Benchmark for PtB (P63/mmc)

Density
- calculated, r²SCAN+rVV10: 15.66 g/cm³
- calculated, r2SCAN: 15.54 g/cm³
- calculated, PBE: 15.33 g/cm³
- calculated, PBEsol: 15.77 g/cm³
- expt.: 17.253 g/cm³ (X-ray)
- expt.: 17.25 g/cm³ (hexagonal, theoretical density from lattice)

Lattice constant c
- calculated, r2SCAN: 3.683 Å
- calculated, PBEsol: 3.678 Å
- expt.: 4.058 Å (hexagonal)

Volume
- calculated, revTPSS: 10.83 Å³/atom
- calculated, vdW-DF3-opt1: 10.95 Å³/atom
- calculated, PET-OMAD-S (machine-learned potential): 10.94 Å³/atom
- calculated, r²SCAN+SOC: 10.99 Å³/atom
- calculated, HSE06: 10.88 Å³/atom
- calculated, r2SCAN: 11 Å³/atom
- calculated, LDA: 10.71 Å³/atom
- calculated, r²SCAN+rVV10: 10.92 Å³/atom
- calculated, PBE: 11.15 Å³/atom
- calculated, HSEsol: 10.7 Å³/atom
- calculated, PET-OMat-S (machine-learned potential): 11.05 Å³/atom
- calculated, PBEsol: 10.84 Å³/atom
- calculated, WC: 10.88 Å³/atom
- calculated, PBEsol+SOC: 10.84 Å³/atom
- expt.: 9.91 Å³/atom (diffraction)

Lattice constant a
- calculated, PBEsol: 3.69 Å
- calculated, r2SCAN: 3.714 Å
- expt.: 3.358 Å (anti-NiAs type, 298 K)
- expt.: 3.36 Å (anti-NiAs type)